First-principles data

RuAg4 (P-1) was studied in GGA-PBEsol (remark: not the ground state), where its cell volume per atom equals 16.0 Å^3/atom.
LiCaAlF6 (P312) was studied in SevenNet-l3i5 (machine-learned potential), where its cell volume per atom equals 12.1 Å^3/atom. In the lab, LiCaAlF6 (P-31c) shows a volume of 11.57 Å³/atom (diffraction).
Within GGA-PBEsol, Pb7 Pt2 Sn1 (Cm) ((001) in-plane biaxial strain of +1%, no out-of-plane cell relaxation) (remark: doubtful: the k-mesh, or the interpolation on it, may be too coarse) is found to have a density of states within about 0.2 eV of the Fermi energy of 0.541 states/eV per atom.
Nb1 Ni1 S4 (P6̄m2) (+2.4% (0001) biaxial strain) was studied in r2SCAN+rVV10, where its density of states within about 0.2 eV of the Fermi energy equals 0.526 states/eV per atom, its strain energy per atom equals 14.23 meV atom⁻¹ and its average in-plane normal stress (+ tensile, − compressive) equals 5.109 GPa.
S1 Sb2 Se1 Te1 (R3m) was studied in optB88-vdW, where its computed lowest direct band-gap energy E_dir equals 0.342 eV.
Within SevenNet-0 (machine-learned potential), As5 Ga2 In4 P1 (C2) (+1.5% (001) biaxial strain) is found to have a cell volume per atom of 27.3 Å^3/atom.
Within MACE-MPA-0 (machine-learned potential), CoZnSi2As2 (R3m) (remark: doubtful: it relaxed to a cell whose proportions differ from the given one's by over 8%) is found to have a formation energy from the elements of 0.05 eV per atom.
Pt4GeSi3 (Pmc21) (-2% uniaxial strain along [010]) was studied in PET-OMAD-S (machine-learned potential), where its strain energy per atom equals 3.596 meV atom⁻¹ and its uniaxial stress (tension positive) equals -3.730 GPa.